DFT results

When TlHF2 (R-3m) is calculated with N12, the bulk modulus is 22 GPa.
We ran LAK on B7N2P5 (I-4m2) and found that its hole effective mass m_h* harmonically averaged over directions is 0.309 m_e.
We ran PET-OMAD-S (machine-learned potential) on C54 RuAl2 ((001) biaxial strain, ε = -2%) and found that its total energy per atom referenced to zero strain is 12.24 meV atom⁻¹ and its average in-plane stress (tensile positive) is -7.460 GPa.
When Ru3RhCo6 (P3m1) is calculated with r²SCAN, the mean density of states in a window of roughly ±0.2 eV centred on E_F is 0.936 states/eV per atom, the spin polarisation of the electronic states near the Fermi level is -19.18 % and the maximum spin magnetic moment on a single atom is 2.018 μ_B.
We ran DFT-LDA on AsSI (P-1) (remark: doubtful) and found that its average volume per atom is 26.6 A^3/atom.
We ran r2SCAN-L on Mg2CuScS4 (I-42m) and found that its average volume per atom is 21.6 A^3/atom.
When ScRuZn5 (P4/mmm) (+2.4% biaxial strain in the (001) plane) is calculated with MS-PBEl (remark: doubtful: the differences between the cells may be largely numerical noise or rounding), the average volume per atom is 17.2 A^3/atom.
We ran HSE03 on Al2GaP2As (I4mm) ((110) biaxial strain, ε = +1%) and found that its calculated band-gap energy is 0.00 eV.
We ran GGA-PBEsol on Nb6GaSn (Pm-3) and found that its average volume per atom is 17.4 A^3/atom.
When Ba2Bi2O7 (C2/m) is calculated with r²SCAN, the formation energy from the elements is -1.68 eV/atom.
We ran r²SCAN on Y2O2Te (I4/mmm) ((110) biaxial strain, ε_∥ = +2%, ε_⊥ = 0) and found that its nearest-neighbor distance averaged over all atoms is 2.501 Å, its minimum first-shell coordination distance d_min of Y is 2.256 Å and its distance from yttrium to the furthest atom in its first coordination sphere is 2.256 Å.
We ran r²SCAN on Cs2ScAlF4Cl4 (I4/mmm) and found that its average volume per atom is 22.4 A^3/atom.
When CaNi2AlIn (I-4m2) is calculated with r²SCAN, the average volume per atom is 18.2 A^3/atom.
When Zr3Ir2Cu (Cmmm) is calculated with r²SCAN, the mean density of states in a window of roughly ±0.2 eV centred on E_F is 0.581 states/eV per atom.
When MgSbTe2Cl (C2/m) is calculated with r²SCAN, the D_calc is 4.650 g/cm³, the nearest-neighbor distance averaged over all atoms is 2.779 Å, the unit-cell edge length a is 14.43 Å, the unit cell dimension b is 4.077 Å, the lattice constant c is 10.67 Å and the β (conventional cell) is 96.12 °.
When Hf2VS6 (R-3) ((0001) biaxial strain, ε = +3%) is calculated with HSE06+D3(BJ) (remark: doubtful: the run may have ended in a false, metastable or unconverged electronic or spin state), the net magnetic moment μ is 0.13 Bohr magnetons per atom.
We ran DFT-LDA on MnN2Se2 (C2/m) (magnetic ordering: 120° spiral) and found that its net magnetic moment μ is 0.00 Bohr magnetons per atom.
Measurements on MoNi3 (Pmmn) find a volume of 11.90 Å³/atom (diffraction). We ran r²SCAN on MoNi3 (P6_3/mmc) and found that its average volume per atom is 11.6 A^3/atom.
We ran HSE12s on Cu7Au2 (P-31m) and found that its mean density of states in a window of roughly ±0.2 eV centred on E_F is 0.195 states/eV per atom.
We ran WC on ordered Hf0.25Ti0.75Ge (Pmmm) and found that its mean density of states in a window of roughly ±0.2 eV centred on E_F is 0.527 states/eV per atom.
When Gd2CuO4 (I4/mmm) is calculated with GGA-PBEsol, the formation energy from the elements is -2.75 eV/atom.
When quaternary Heusler CrFeCoGe (F-43m) is calculated with SCAN+rVV10 (remark: doubtful: the cells may be in different spin or electronic states, so their differences needn't come from the stated change), the mean density of states in a window of roughly ±0.2 eV centred on E_F is 0.521 states/eV per atom, the mean Fermi velocity ⟨v_F⟩ is 1.886 10⁵ m/s, the spin polarisation of the electronic states near the Fermi level is 98.63 % and the maximum spin magnetic moment on a single atom is 2.118 μ_B.
When Pt7Pd (Fm-3m) (at 6 gigapascals) is calculated with optB86b-vdW, the average volume per atom is 15.0 A^3/atom.
When Ti4CN (Cmmm) is calculated with HSE, the calculated band-gap energy is 0.00 eV.
We ran HSE03+SOC on Au3Ni4In2 (C2/m) and found that its calculated band-gap energy is 0.00 eV.
When CuO (P6_3mc) is calculated with PBEsol+DMFT, the largest paramagnetic-state d-shell local moment at long times is 0.936 μ_B and the largest instantaneous d-electron local moment is 0.973 μ_B.
When Ca2AuCu4As3 (P-4m2) ((001) biaxial strain, ε = -1.2%) is calculated with v2-sregTM, the calculated band-gap energy is 0.00 eV.
We ran HSEsol on D019 WCo3 (P63/mmc) (-2.4% biaxial strain in the (0001) plane) and found that its net magnetic moment μ is 0.62 Bohr magnetons per atom.
We ran WC on Hf2MoCd (P4/mmm) and found that its mean density of states in a window of roughly ±0.2 eV centred on E_F is 0.757 states/eV per atom and its mean Fermi velocity ⟨v_F⟩ is 3.760 10⁵ m/s.
We ran GGA-PBEsol on MnFe9CoPt (I4/mmm) (I4/mmm chemical order, 100% hetero-pairs) and found that its calculated band-gap energy is 0.00 eV.
We ran vdW-DF-cx on Cs2TiF2Br4 (C2/m) and found that its average volume per atom is 30.6 A^3/atom.
When CmPt2 (Fd-3m) (at 12 gigapascals) is calculated with r²SCAN, the mean density of states in a window of roughly ±0.2 eV centred on E_F is 0.364 states/eV per atom, the spin polarisation of the electronic states near the Fermi level is 18.66 % and the maximum spin magnetic moment on a single atom is 6.835 μ_B.